Formula	Symmetry	Case	measured	Method	Remark	Work function [eV]
PdZnAl4	I422	(100) surface, 12.4 Å film	-	LDA	-	4.48
Zn₂CuNi(1 1 0)	Pmmm	film 6.3 angstroms in thickness	-	PBEsol	-	4.86
graphite (C)	P63/mmc	sheet, 2 layers	C (graphene, P63/mmc): work function 4.5 eV (monolayer, UPS)	vdW-DF2	doubtful	4.54
Nb₃TaN₄(1 0 0)	Imm2	film 4.4 angstroms in thickness	-	PBE	-	3.59
NiPtGe₂(1 0 0)	Pmn2₁	film 5.4 angstroms in thickness	-	vdW-DF-cx	-	4.71
WPBr	R3m	nanosheet, 3-layer	-	PBE+D3(BJ)	doubtful	5.61
cobalt (Co)	-	film, in (0001) orientation,, thickness ≈ 8 Å, Cu substituted for the outermost Co	-	RPBE	-	4.70
FeMnNi₂(1 1 0)	P4/mmm	film 7.4 angstroms in thickness	-	PBE	-	4.41
AlWN₂(11-20)	P3m1	film 4.5 angstroms in thickness	-	PBE	-	3.27
RuTiO₄(0 1 0)	Cmmm	film 13.3 angstroms in thickness	-	HSE06	doubtful: this k-mesh is coarse for a metal	6.25
BiSb₃Se₂Te₄	-	Pb-on-Sb substitution (site 1 of 3) in a sheet, 1 out of 6	-	r2SCAN+rVV10	-	5.30
Ni3Cu	I4/mmm	(100) surface, 7.1 Å film	-	PBE	-	4.81
NbW2CrP2	P4mm	(110) surface, 4.5 Å film	-	r²SCAN	doubtful	4.63
TiHfS₂Se₂	Pm	nanosheet, 1-layer	-	PBE+D3(BJ)	-	5.45
NbTaC₂(11-20)	P-6m2	film 4.5 angstroms in thickness	-	PBEsol	-	3.99
manganese (Mn)	Fm-3m	(0 0 1)-oriented surface, film 13.8 angstroms in thickness	Mn (I-43m): work function 4.14 eV (contact potential)	PBEsol	doubtful	4.80
NbPSe(1 0 0)	Immm	film 6.9 angstroms in thickness	-	PBEsol	-	4.82
Pd₂GeSi(1 0 0)	Pmn2₁	film 5.2 angstroms in thickness	-	PBEsol	-	4.61
orthorhombic platinum silicide(0 0 1)	-	film 11.9 angstroms in thickness	PtSi (Pnma): work function 4.97 eV	RPBE	-	4.63
WIrO₅(1 1 0)	Amm2	film 4.1 angstroms in thickness	-	PBE	-	6.35
NiCoSi₄(11-20)	R-3m	film 7.5 angstroms in thickness	-	PBE	-	4.82
SnZrS₂Te₂	-	nanosheet	-	PBEsol	doubtful	4.99
YCI	-	Cl-on-C substitution in a sheet, 25% Cl doping	-	PBE	doubtful	4.51
fcc rhodium metal(1 1 1)	-	film 6.6 angstroms in thickness	work function 5.6 eV ((111) face)	LDA	-	5.46